DFT results

aluminum diboride (space group P6/mmm); GGA-PBEsol (remark: doubtful); density of states within about 0.4 eV of the Fermi level 0.108 states/eV per atom
Cd3Pd (space group Pm-3m), Pt_Pd center, 1 in 8; r²SCAN; density of states within about 0.4 eV of the Fermi level 0.309 states/eV per atom
β-tin nitride (space group P63/m), (10-10) slab, 7.6 Å film; r²SCAN; surface energy 1.48 J/m²
Cu6SeS5 (space group P3m1), neutral S vacancy (site 1 of 5), 36-atom cell, from the pure elements; vdW-DF-cx (remark: doubtful: it includes the strain energy of another functional's geometry); formation energy 2.19 eV
rhenium (space group P63/mmc), (0001) slab, 6.7 Å film; GGA-PBE; surface energy 2.91 J/m²
CdCrSTe (space group P3m1), (11-20) slab, 7.6 Å film; GGA-PBE; largest spin moment on one atom 3.070 μB
ZrSnS2Se2 (space group Pm), sheet, 1 layer; PBE+D3(BJ) (remark: doubtful); work function 5.89 eV
ordered Ta3Sn0.25Ge0.25Si0.5 (space group Fm-3); LDA (remark: doubtful: it includes the strain energy of another functional's geometry); energy of mixing from Ta6GeSi and Ta6SnSi in the Pm-3 structure -7.998 meV/atom
w-boron nitride, (11-20) slab, 7.6 Å film; HSE06@PBE; calculated smallest direct gap 5.737 eV [experiment: BN (hexagonal (h-BN), P63/mmc): smallest direct gap 6.4 eV (film, 300 K, photocurrent spectroscopy)]
fcc Ir (space group Fm-3m), Cu substituting for Ir, 1 in 27; PW91; density of states within about 0.4 eV of the Fermi level 0.968 states/eV per atom
rhombohedral graphite (carbon); HSE06@PBE (remark: doubtful: the k-points may have missed a band edge, or a crossing of bands); calculated gap between filled and empty levels 0.101 eV
AlAgSSe (space group Cc), (010) slab, 12.2 Å film; HSE; calculated smallest direct gap 2.853 eV
Co3Al4 (space group C2/m); GGA-PBEsol; shortest distance between two atoms 2.360 Å
zinc-blende ZnSe (space group F-43m), (110) surface, 8.0 Å film; GGA-PBEsol; surface energy 0.41 J/m² [experiment: surface energy 0.6 J/m² ((110) face, fracture energy, fracture experiments)]
ferroelectric lithium niobate, (11-20) slab, 5.1 Å film; vdW-DF-cx; electron affinity 2.75 eV [experiment: LiNbO3 (R3c): electron affinity 1.5 eV]
fcc titanium; PET-OMat-S (machine-learned potential); bulk modulus 86 GPa [experiment: Ti (α (hcp), P63/mmc): bulk modulus 108.4 GPa (293 K)]